{"compound": "Ni-Pd-Al-Pb compound NiPdAl2Pb2", "space_group": "#115", "method": "DFT (PBEsol)", "cell volume per atom [Å^3/atom]": 19.5}
{"compound": "CsAuF6", "space_group": "R-3m", "method": "r2SCAN meta-GGA", "cell volume per atom [Å^3/atom]": 18.6}
{"compound": "Mn-Pt compound MnPt5", "space_group": "#12", "method": "PET-OMat-S (machine-learned potential)", "remark": "not the ground state", "cell volume per atom [Å^3/atom]": 15.3}
{"compound": "CaAgAuGeS2Se2", "space_group": "#5", "method": "PET-MAD-S 1.6 (machine-learned potential)", "cell volume per atom [Å^3/atom]": 24.5}
{"compound": "Mo-Pt compound MoPt2", "space_group": "#12", "observed": "MoPt2 (Immm): volume = 14.77 Å³/atom (diffraction)", "method": "DFT (PBEsol)", "cell volume per atom [Å^3/atom]": 14.8}
{"compound": "RaMgSbH", "space_group": "P3m1", "method": "HSE06 hybrid DFT", "cell volume per atom [Å^3/atom]": 27.1}
{"compound": "Mg4ZnCdO6 (magnesium zinc cadmium oxide)", "space_group": "#5", "method": "DFT (PBEsol)", "cell volume per atom [Å^3/atom]": 10.1}
{"compound": "Ni-Au-Sn compound Ni2AuSn", "space_group": "#139", "method": "r2SCAN meta-GGA", "cell volume per atom [Å^3/atom]": 14.4}
{"compound": "CdHg3Se3Te", "space_group": "R3m", "method": "r2SCAN meta-GGA", "cell volume per atom [Å^3/atom]": 31.0}
{"compound": "Sc2TeSe", "space_group": "#123", "method": "r2SCAN meta-GGA", "cell volume per atom [Å^3/atom]": 23.2}
{"compound": "Zr6RuInSi (zirconium ruthenium indium silicide)", "space_group": "#174", "method": "r2SCAN meta-GGA", "cell volume per atom [Å^3/atom]": 20.9}
{"compound": "3R-tungsten(IV) sulfide", "observed": "volume = 17.74 Å³/atom (diffraction)", "method": "rev-vdW-DF2", "cell volume per atom [Å^3/atom]": 18.0}
{"compound": "tetrataenite (FeNi)", "observed": "volume = 11.49 Å³/atom (diffraction)", "method": "DFT (PBEsol)", "cell volume per atom [Å^3/atom]": 10.8}
{"compound": "Mn-Fe-Au-Ag compound MnFeAu4Ag12", "space_group": "#2", "method": "DFT (PBEsol)", "cell volume per atom [Å^3/atom]": 16.4}
{"compound": "Sr4PbSe5 (strontium lead selenide)", "space_group": "#87", "method": "r2SCAN+rVV10", "cell volume per atom [Å^3/atom]": 30.1}
{"compound": "W-Ta-Ru compound WTa2Ru5", "space_group": "#42", "method": "r2SCAN meta-GGA", "cell volume per atom [Å^3/atom]": 14.9}
{"compound": "Rh-In-Al compound Rh5InAl4", "space_group": "#123", "method": "r2SCAN+D3(BJ)-ATM", "cell volume per atom [Å^3/atom]": 13.8}
{"compound": "Au2In3", "space_group": "P63/mmc", "method": "PET-OMAD-S (machine-learned potential)", "cell volume per atom [Å^3/atom]": 22.8}
{"compound": "Pb2Ge8Se3STe6", "space_group": "#8", "method": "PET-OMAD-S (machine-learned potential)", "cell volume per atom [Å^3/atom]": 25.5}
{"compound": "BaBiCuS3", "space_group": "Cmcm", "method": "PET-OMat-S (machine-learned potential)", "cell volume per atom [Å^3/atom]": 24.5}
{"compound": "AuAlS2 (gold aluminum sulfide)", "space_group": "#15", "method": "DFT (PBEsol)", "cell volume per atom [Å^3/atom]": 18.6}
{"compound": "Ba-Sr-Pt-Pb compound BaSrPt2Pb6", "space_group": "#38", "method": "PET-OMat-S (machine-learned potential)", "cell volume per atom [Å^3/atom]": 30.6}
{"compound": "Sr2VN3 (strontium vanadium nitride)", "space_group": "#15", "method": "r2SCAN meta-GGA", "cell volume per atom [Å^3/atom]": 16.0}
{"compound": "MgAg2GeS4", "space_group": "#82", "method": "DFT (PBEsol)", "cell volume per atom [Å^3/atom]": 21.8}